DFT results

With PBE, we obtain for Fe2MoB4 (Immm) a volume per atom of 8 Å³/atom. Measurements on it find a volume of 8.47 Å³/atom (diffraction).
With r²SCAN, we obtain for ordered Sn0.0625Si0.25Ge0.6875 (Pm) a ρ of 4.703 g/cm^3, an average nearest-neighbor distance of 2.418 Å, a cell parameter a of 6.917 Å, a length of lattice vector b of 4.001 Å, a lattice parameter c of 13.14 Å and a β (conventional cell) of 90.07 deg.
Calculations on the (010) surface plane of indium(II) sulfide (InS) (Pnnm) (10.7 Å thick) with PBE+D3 (remark: doubtful: it includes the strain energy of another functional's geometry) yield a γ_surf of 0.9 J m⁻².
Calculations on Ni2CaGe2(100) (I4/mmm) (4.0 Å thick) with PBEsol yield a γ_surf of 1.3 J m⁻².
Calculations on a neutral Cs interstitial in CsKTl2O2 (P-1) (36-atom cell, from the pure elements) with PET-OMat-S (machine-learned potential) yield a formation energy E_f of 1.1 eV.
Calculations on the (100) surface plane of indium metal (In) (I4/mmm) (3.8 Å thick) with r²SCAN yield a γ_surf of 0.5 J m⁻². Experimentally, In (I4/mmm) has a mean surface energy of 0.674 J/m² (high temperature, near melting point).
Calculations on diamond cubic Si (Fd-3m) with PBEsol yield a volume per atom of 20 Å³/atom. As measured, it has a volume of 20.02 Å³/atom (298 K, diffraction).
Calculations on the Hf_Zr⁰ defect in ZrHfCN (P3m1) (supercell size: 36 atoms, reference: pure elements) with SevenNet-0 (machine-learned potential) yield a formation energy E_f of -0.2 eV.
With PBE, we obtain for Sb substituting for Te in a sheet of MoTe2 (4.17% Sb) a calculated HOMO-LUMO gap of 0.000 eV.
With SevenNet-l3i5+D3(BJ) (machine-learned potential), we obtain for BiSbTe3 (P2/m) an incompressibility of 38 GPa.
Calculations on PdPtSe2S2 (P-1) with PBEsol yield a mixing enthalpy with respect to P21/c PdSeS and P21/c PtSeS of 2.537 meV/atom.
With PBE, we obtain for the V_Cu⁰ defect in CuCoSi4 (R-3m) (periodic cell with 24 atoms) an average outward breathing displacement of the defect's nearest neighbours of -0.106 Å and a maximum atomic displacement in the host lattice of 0.268 Å.